{"formula": "Ag₄Zn₂Sn₂SOTe₆", "sg": "Cm, #8", "xc": "MACE-MPA-0 (machine-learned potential)", "shear modulus (Hill average) [GPa]": 11.70, "Young's modulus (Hill average) [GPa]": 31.91, "Poisson's ratio (Hill average)": 0.364, "longitudinal speed of sound in a polycrystal [km/s]": 3.070, "transverse speed of sound in a polycrystal [km/s]": 1.421, "elastic Debye temperature [K]": 155.3}
{"formula": "W₂CrSe₄Te₂", "sg": "P3m1, #156", "case": "at 2 GPa", "xc": "GW (G₀W₀@r²SCAN)", "calculated smallest direct gap [eV]": 0.976}
{"formula": "Sr3SnS4", "sg": "Pm-3m", "xc": "PBEsol", "formation energy [eV/atom]": -1.76}
{"formula": "Hf₄TiMo", "sg": "Amm2, #38", "case": "at 4 GPa", "xc": "r²SCAN+SOC", "density of states within about 0.2 eV of the Fermi level [states/eV per atom]": 1.051}
{"formula": "K2NiF4-type calcium orthogermanate", "xc": "LDA", "volume [Å³/atom]": 11.3, "observed": "Ca2GeO4 (Pnma): volume 14.46 Å³/atom (295 K, diffraction)"}
{"formula": "EuMg₂Ge₂", "sg": "I4/mmm, #139", "xc": "HSEsol", "calculated band gap [eV]": 0.00}
{"formula": "SiCl2F3I", "sg": "Cmce", "case": "at 0.5 GPa", "xc": "HSE06+D3(BJ)", "calculated smallest direct gap [eV]": 3.789, "hole mass (harmonic mean over directions) [m_e]": 1.232}
{"formula": "Rb₅CuBiAs", "sg": "R3m, #160", "xc": "SevenNet-l3i5 (machine-learned potential)", "remark": "without LO-TO splitting", "highest zone-center phonon [cm-1]": 184}
{"formula": "Al₃B₃N₃SbP₂", "sg": "P31m, #157", "case": "biaxially strained by -0.75% in the (0001) plane", "xc": "PBEsol", "calculated smallest direct gap [eV]": 0.553}
{"formula": "SnSTe", "sg": "F4̄3m, #216", "xc": "r²SCAN", "density [g/cm³]": 5.252, "mean distance to the nearest neighbour [Å]": 2.719, "lattice constant a [Å]": 11.21, "mean distance from the Sn site to its 3 nearest neighbours [Å]": 2.602}
{"formula": "Ta₃Ru", "sg": "Pm3̄n, #223", "xc": "PET-OMat-S (machine-learned potential)", "shear modulus (Hill average) [GPa]": 84.39, "Young's modulus (Hill average) [GPa]": 223.8, "elastic constant C11 [GPa]": 373.0, "elastic constant C12 [GPa]": 135.1, "elastic constant C44 [GPa]": 66.89, "Poisson's ratio (Hill average)": 0.326}
{"formula": "SrRuAs", "sg": "P4/nmm, #129", "xc": "optB88-vdW", "volume [Å³/atom]": 25.2}
{"formula": "Cu₂AuGaSe₄", "sg": "I4̄2m, #121", "xc": "LDA", "remark": "doubtful: the average over energy may be far from the value at the Fermi level itself, and can even change the other way", "density of states within about 0.2 eV of the Fermi level [states/eV per atom]": 0.619}
{"formula": "FeBi₂F₈", "sg": "C2/m, #12", "xc": "r²SCAN+rVV10", "largest spin moment on one atom [μB]": 3.522}
{"formula": "Au₃Ag₄Cu₂In₃", "sg": "P3m1, #156", "xc": "r²SCAN+rVV10", "density of states within about 0.4 eV of the Fermi level [states/eV per atom]": 0.246}
{"formula": "Sc₃Ag₃VS₈", "sg": "R3̄m, #166", "xc": "PBEsol", "density of states within about 0.4 eV of the Fermi level [states/eV per atom]": 0.341, "spin polarisation near the Fermi level [%]": 71.89, "largest spin moment on one atom [μB]": 1.119}
{"formula": "MgPbSSe", "sg": "R3m", "xc": "PET-OMAD-S (machine-learned potential)", "volume [Å³/atom]": 22.8}
{"formula": "Zr₃Pt₂NiSi₃", "sg": "Imm2, #44", "xc": "PBEsol", "volume [Å³/atom]": 17.8}
{"formula": "TaNbMn₂Cr₂", "sg": "Imm2, #44", "case": "in the TaNbV₂Cr₂ lattice", "xc": "PBEsol", "density of states within about 0.2 eV of the Fermi level [states/eV per atom]": 1.306, "spin polarisation near the Fermi level [%]": 20.17, "largest spin moment on one atom [μB]": 1.114}
{"formula": "Cd₂Hg₂ZnSe₃S₂", "sg": "Cm, #8", "case": "biaxially strained by +2% in the (100) plane", "xc": "evGW0@r²SCAN", "calculated smallest direct gap [eV]": 0.842}
{"formula": "Hf₄Zr₂FeAs₂", "sg": "Amm2, #38", "case": "-2% strain applied along the [010] axis", "xc": "PBEsol", "density of states within about 0.2 eV of the Fermi level [states/eV per atom]": 0.908, "energy relative to the unstrained cell [meV/atom]": 4.199, "uniaxial stress, positive in tension [GPa]": -3.374}
{"formula": "Na2MgZrSeS3", "sg": "P1", "xc": "HSE12s", "remark": "doubtful: it includes the strain energy of another functional's geometry", "energy relative to the Pm order [meV/atom]": -4.902}
{"formula": "Pt₂B", "sg": "P4/mmm, #123", "xc": "r²SCAN", "density [g/cm³]": 17.13, "mean distance to the nearest neighbour [Å]": 2.328, "lattice constant a [Å]": 3.799, "lattice constant c [Å]": 2.692, "mean distance from the Pt site to its 15 nearest neighbours [Å]": 2.963}
{"formula": "NaCaLaBr₆", "sg": "P3, #143", "xc": "r²SCAN", "calculated band gap [eV]": 3.70}